Simulation summary

Formula; Symmetry; Functional; Result; measured
calcium copper silicide (CaCuSi₂); Cmcm, No. 63; r2SCAN; "average Ca Bader charge 1.38 e; average Cu Bader charge -0.52 e; average Si Bader charge -0.43 e"; -
C₁₀H₁₂ClNO₃S; P-1, No. 2; r²SCAN+rVV10 shifted to the HSE06 gap; "direct absorption edge (α = 1 μm⁻¹) 4.84 eV; theoretical E_onset − Eg 0.04 eV; direct absorption edge (α = 10 μm⁻¹) 4.86 eV; α at 589 nm (direct transitions only) 0.00 per μm; ideal PCE at 0.5 μm absorber thickness (direct transitions only) 0.0 %"; -
vanadium nickel germanide (V₂NiGe); P4/mmm, No. 123; r2SCAN; DOS(EF) 0.47 per eV per atom; -
cesium manganese tin oxide (Cs₂MnSnO₄); I-4, No. 82; r²SCAN+U; "energy above hull (E_hull) 31 meV atom⁻¹; D_calc 5.13 g cm⁻³; ΔHf (incl. SOC) -1.829 eV per atom"; -
Y-Pd-In compound YPdIn₂; I4mm, No. 107; r2SCAN; bulk modulus K 90 GPa; -
lanthanum tin oxide (La₂SnO₅); Pbam, No. 55; r²SCAN shifted to the HSE06 gap; "direct absorption edge (α = 1 μm⁻¹) 3.90 eV; theoretical E_onset − Eg 0.13 eV; direct absorption edge (α = 10 μm⁻¹) 5.41 eV; α at 589 nm (direct transitions only) 0.00 per μm; ideal PCE at 0.5 μm absorber thickness (direct transitions only) 0.1 %"; -
cesium rubidium manganese fluoride (Cs₂RbMnF₆); I4/m, No. 87; r²SCAN+U; CBM effective mass 5.00 m0; -
NpI₃Br; Cmcm, No. 63; r²SCAN+rVV10; "n-type DOS effective mass 13 m0; effective density of states in the conduction band at 300 K 1.2e+21 cm^-3; CB1–CB2 separation within the CBM spin channel 0.00 eV; mh* 2.8 m0; mh* (DOS) 4.2 m0; effective density of states for holes at T = 300 K 2.2e+20 cm^-3"; -
rhombohedral aluminium fluoride; -; r2SCAN; "average Al Bader charge 2.66 e; average F Bader charge -0.89 e"; -
lanthanum molybdenum boride (LaMo₂B₆); Immm, No. 71; r2SCAN; "size of the Mo NMR quadrupolar coupling CQ 4.59 MHz; highest zero-field quadrupole resonance frequency of the Mo nuclei 1.32 MHz"; -
magnesium oxide; Ibam, No. 72; r2SCAN; mean atomic volume 11.5 A^3/atom; MgO (Fm-3m): volume 9.31 Å³/atom (296 K, diffraction)
Y₈AsTe₃S₃; R-3m, No. 166; r²SCAN+rVV10; "occupied Te 5s band centre relative to EF -12.56 eV; n(Te 5p) per atom summed over filled states 4.5; occupied Te 5p band centre relative to EF -4.15 eV; n(S 3p) per atom summed over filled states 4.6; occupied S 3p band centre relative to EF -5.58 eV"; -
Zr-In compound Zr₂In₃; P4/m, No. 83; r2SCAN; "interband contribution to ε2 at 3 eV 17; interband contribution to ε2 at 5 eV 11"; -
LaIrSiH; P4/nmm, No. 129; r2SCAN; theoretical bandgap energy 0.00 eV; -
Zr-Ag-Zn compound ZrAgZn₁₇; R3m, No. 160; r2SCAN; "first-neighbor distance r(Zn–Zn) 2.49 Å; NN Ag–Zn separation 2.72 Å; NN Zr–Zn separation 3.01 Å"; -
silver uranium chloride (Ag₅UCl₁₂); P-1, No. 2; r²SCAN+rVV10; net magnetization 0.17 Bohr magnetons per atom; -